Computed values

monoclinic ordered Zr0.5Ti0.5O2 in C2/m by PBEsol -> mean atomic volume 13 Å³/atom
rhombohedral manganese(III) sulfide (Mn2S3) in R-3c by LDA (remark: not the ground state) -> mean atomic volume 14 Å³/atom
CuAu-type In0.5Ga0.5P by PBE -> mean atomic volume 24 Å³/atom
hexagonal ordered GaTe0.5Se0.5 in P-6m2 by LDA -> mean atomic volume 26 Å³/atom
tetragonal TiVO4 in I-4m2, -3.6% uniaxial strain along [001] by PBE -> mean atomic volume 11 Å³/atom
rutile TiO2 in P42/mnm, at 7.5 GPa by Buckingham (force field) -> mean atomic volume 10 Å³/atom; vs expt.: TiO2 (P42/mnm) at ambient pressure: volume = 10.38 Å³/atom (diffraction)
rhombohedral lithium scandium tetrafluoride (LiScF4) in R-3m by BLYP -> mean atomic volume 12 Å³/atom
monoclinic Na2H2OTe in Pm, -3% uniaxial strain along [010] by PBEsol -> mean atomic volume 17 Å³/atom